Calculated properties

Calculations on a (010)-oriented surface of NbCuTe₂ (No. 11) (7.5 Å thick film) with r2SCAN+SOC (remark: doubtful: it includes the strain energy of another functional's geometry) yield a surface energy of 0.55 J/m2.
Calculations on the (010) surface of Ba2SrIn2As4 (C2/m) (8.7 Å film) with HSE06 yield an electron affinity of 3.00 eV.
Calculations on a neutral W-on-Nb antisite in TaNb2WS8 (Imm2) (24-atom cell, from the pure elements) with rVV10 yield a defect formation energy of 0.79 eV.
With MS2, we obtain for a neutral V_{Pb} center (next to 3 S and 3 Se) in Mg₂Pb₃S₄Se (No. 12) (pure-element reservoirs, 30-atom supercell) (remark: doubtful: it includes the strain energy of another functional's geometry) a defect formation energy of 1.86 eV.
Calculations on a (010)-oriented surface of SrYCuS₃ (No. 11) (7.7 Å thick film) with r2SCAN+D3(BJ) yield a calculated band gap of 2.03 eV.
With r2SCAN, we obtain for VMo₂ (No. 11) a volume of 14.8 Å³/atom.
With r2SCAN, we obtain for a neutral V-on-Ti antisite in Ti2VPd9 (P4/mmm) (48-atom cell, from the pure elements) a defect formation energy of 1.50 eV.
Calculations on cubic perovskite SRO with PBEsol (remark: doubtful) yield a shear modulus (Hill average) of 81.03 GPa, a Young's modulus (Hill average) of 211.6 GPa, an elastic constant C11 of 315.7 GPa, an elastic constant C12 of 113.9 GPa, an elastic constant C44 of 69.95 GPa and a Poisson's ratio (Hill average) of 0.305. As measured, SrRuO3 (Pnma) has a shear modulus of 60.1 GPa (sound velocities), a Young's modulus of 161 GPa (sound velocities) and a Poisson's ratio of 0.343 (polycrystal, 97% dense, ultrasonic pulse-echo).
With HSE06, we obtain for a Pt_{Al} center in wurtzite aluminum nitride (site fraction 1/36) (remark: doubtful: it includes the strain energy of another functional's geometry) a substitution energy of 7.74 eV.
Calculations on a neutral V_{Bi} center (site 1 of 2) in CaBi₂ZrO₆ (No. 146) (30-atom supercell) with LDA yield a net spin moment of the cell of 0.999 μB and a largest spin moment on one atom of 0.342 μB.
Calculations on a Ga_{In} center (site 1 of 4) in a sheet of In₄Se₃S (Ga doping level: 25%) with PBEsol+D3(BJ) yield an electron affinity of 4.49 eV.
With r2SCAN, we obtain for a (001)-oriented surface of SrRhAs (No. 198) (13.0 Å thick film) a work function of 3.36 eV.
Calculations on BaSr₃O₈ (No. 71) with PBEsol (remark: doubtful: the cell and its end members may not have kept one structure) yield an energy of mixing from BaO2 and SrO2 in the I4/mmm structure of 14.87 meV/atom.
With r2SCAN+rVV10, we obtain for W₄Sn₂Te₇SSe₄ (No. 1) (remark: doubtful: it includes the strain energy of another functional's geometry) an energy of mixing from W2SnS4Se2 and W2SnTe4Se2 in the Cm structure of 7.098 meV/atom.
Calculations on a (001)-oriented surface of La₂GaN₃ (No. 15) (11.9 Å thick film) with PBEsol yield a calculated band gap of 1.60 eV.
With SevenNet-l3i5 (machine-learned potential), we obtain for Rb₂OsF₆ (No. 225) (remark: without LO-TO splitting) a top optical phonon of 601 cm-1.